r²SCAN+rVV10 gives Nb3TeI3Cl4 in P3m1 a net spin moment of 0.00 μ_B/atom.
r2SCAN predicts that CoTe in P4/nmm has a net spin moment of 0.00 μ_B/atom.
r2SCAN gives DyNiSi in Pnma (remark: 4f moments left out) a net spin moment of 0.00 μ_B/atom. In the lab, it shows a saturation moment per atom of 3.033 μB (polycrystal, in a saturating field, 2 K, SQUID magnetization to 50 kOe).
r²SCAN+rVV10 predicts that Ba3Sr3Ag4Te14 in P-3 has a net spin moment of 0.00 μ_B/atom.